First-principles data

G0W0@r2SCAN predicts that cristobalite-like boron phosphate has a lowest direct QP gap from one-shot GW starting from r2SCAN of 11.52 eV and a ΔE_g (direct minus fundamental, G0W0 from r²SCAN) of 0.26 eV.

G0W0@r2SCAN predicts that α-ruthenium tetraphosphide in No. 14 (start: r²SCAN) has a lowest direct QP gap from one-shot GW starting from r2SCAN of 1.38 eV and a ΔE_g (direct minus fundamental, G0W0 from r²SCAN) of 0.11 eV. Measurements on it find a band gap of 0.38 eV (r, CdP4 type, powder, 300 to 500 K, thermal gap, twice the resistivity activation energy, resistivity vs temperature).

G0W0@r2SCAN gives irarsite (IrAsS) in P213 (start: r²SCAN) a lowest direct QP gap from one-shot GW starting from r2SCAN of 2.74 eV and a ΔE_g (direct minus fundamental, G0W0 from r²SCAN) of 0.58 eV.

G0W0@r2SCAN predicts that Ba3O(CO4) in No. 140 has a lowest direct QP gap from one-shot GW starting from r2SCAN of 5.98 eV and a ΔE_g (direct minus fundamental, G0W0 from r²SCAN) of 0.00 eV.

G0W0@r2SCAN gives AcAsOSe2 in No. 11 a lowest direct QP gap from one-shot GW starting from r2SCAN of 0.73 eV and a ΔE_g (direct minus fundamental, G0W0 from r²SCAN) of 0.02 eV.

G0W0@r2SCAN gives HgCl in P21/c (start: r²SCAN) a lowest direct QP gap from one-shot GW starting from r2SCAN of 4.30 eV and a ΔE_g (direct minus fundamental, G0W0 from r²SCAN) of 0.09 eV.

G0W0@r2SCAN gives LiAg3I4 in No. 215 (start: r²SCAN) a lowest direct QP gap from one-shot GW starting from r2SCAN of 3.52 eV and a ΔE_g (direct minus fundamental, G0W0 from r²SCAN) of 0.00 eV.

G0W0@r2SCAN gives GeP2 (germanium diphosphide) in No. 62 (start: r²SCAN) a lowest direct QP gap from one-shot GW starting from r2SCAN of 2.12 eV and a ΔE_g (direct minus fundamental, G0W0 from r²SCAN) of 0.00 eV.

G0W0@r2SCAN predicts that Mg(ClO4)2·4H2O in No. 12 has a lowest direct QP gap from one-shot GW starting from r2SCAN of 9.83 eV and a ΔE_g (direct minus fundamental, G0W0 from r²SCAN) of 0.05 eV.

G0W0@r2SCAN gives Sb2Se2S in Pnma (start: r²SCAN) a lowest direct QP gap from one-shot GW starting from r2SCAN of 1.69 eV and a ΔE_g (direct minus fundamental, G0W0 from r²SCAN) of 0.08 eV. When Sb2Se2S (alloy, Pnma) is measured, the band gap is 1.25 eV (nanostructure, optical absorption).

G0W0@r2SCAN gives Ra2SrTeO6 in No. 225 (start: r²SCAN) a lowest direct QP gap from one-shot GW starting from r2SCAN of 5.65 eV and a ΔE_g (direct minus fundamental, G0W0 from r²SCAN) of 0.01 eV.

G0W0@r2SCAN gives coesite (silica) a lowest direct QP gap from one-shot GW starting from r2SCAN of 9.75 eV and a ΔE_g (direct minus fundamental, G0W0 from r²SCAN) of 0.21 eV. In the lab, SiO2 (P42/mnm) shows an optical gap of 8.75 eV (single crystal, 290 K, optical absorption threshold).

G0W0@r2SCAN gives RbKGa2H4 in Amm2 a lowest direct QP gap from one-shot GW starting from r2SCAN of 2.18 eV and a ΔE_g (direct minus fundamental, G0W0 from r²SCAN) of 0.02 eV.

G0W0@r2SCAN gives BeGeN2 in No. 33 (start: r²SCAN) a lowest direct QP gap from one-shot GW starting from r2SCAN of 5.53 eV and a ΔE_g (direct minus fundamental, G0W0 from r²SCAN) of 0.00 eV. In experiments on BeGeN2 (Pmc21), the band gap is 4.9 eV (powder, diffuse reflectance).

G0W0@r2SCAN gives delta′-strontium metasilicate a lowest direct QP gap from one-shot GW starting from r2SCAN of 7.86 eV and a ΔE_g (direct minus fundamental, G0W0 from r²SCAN) of 0.01 eV.

G0W0@r2SCAN gives alpha-cadmium sulfate a lowest direct QP gap from one-shot GW starting from r2SCAN of 6.75 eV and a ΔE_g (direct minus fundamental, G0W0 from r²SCAN) of 0.34 eV.

G0W0@r2SCAN predicts that ordered LiAlSe0.5S1.5 in No. 7 (start: r²SCAN) has a lowest direct QP gap from one-shot GW starting from r2SCAN of 5.95 eV and a ΔE_g (direct minus fundamental, G0W0 from r²SCAN) of 0.03 eV.

G0W0@r2SCAN gives NaAu2P3 in No. 15 (start: r²SCAN) a lowest direct QP gap from one-shot GW starting from r2SCAN of 1.33 eV and a ΔE_g (direct minus fundamental, G0W0 from r²SCAN) of 0.25 eV.

G0W0@r2SCAN gives NaGaOS in No. 26 a lowest direct QP gap from one-shot GW starting from r2SCAN of 5.00 eV and a ΔE_g (direct minus fundamental, G0W0 from r²SCAN) of 0.06 eV.

G0W0@r2SCAN predicts that ordered Rb0.5Na0.5TaO3 in No. 225 (start: r²SCAN) has a lowest direct QP gap from one-shot GW starting from r2SCAN of 3.91 eV and a ΔE_g (direct minus fundamental, G0W0 from r²SCAN) of 0.00 eV.

G0W0@r2SCAN predicts that (H3O)MgF3·6H2O in No. 159 (start: r²SCAN) has a lowest direct QP gap from one-shot GW starting from r2SCAN of 9.95 eV and a ΔE_g (direct minus fundamental, G0W0 from r²SCAN) of 0.00 eV.

G0W0@r2SCAN predicts that BaS3 in P-421m (start: r²SCAN) has a lowest direct QP gap from one-shot GW starting from r2SCAN of 3.02 eV and a ΔE_g (direct minus fundamental, G0W0 from r²SCAN) of 0.00 eV. In the lab, BaS3 (P-421m) shows an optical gap of 2.6 eV (give or take 0.1, at room temperature, from a Tauc plot of transmittance, on a polycrystalline film).

G0W0@r2SCAN predicts that NaAsSe2 in No. 9 has a lowest direct QP gap from one-shot GW starting from r2SCAN of 2.20 eV and a ΔE_g (direct minus fundamental, G0W0 from r²SCAN) of 0.01 eV. Experiment gives NaAsSe2 (Pc) a band gap of 1.75 eV (powder, optical absorption edge).

G0W0@r2SCAN predicts that Ba3Zr2S7 in Cmcm (start: r²SCAN) has a lowest direct QP gap from one-shot GW starting from r2SCAN of 2.02 eV and a ΔE_g (direct minus fundamental, G0W0 from r²SCAN) of 0.08 eV. Experiment gives Ba3Zr2S7 (P42/mnm) a band gap of 1.28 eV (single crystal, 295 K, photoluminescence peak).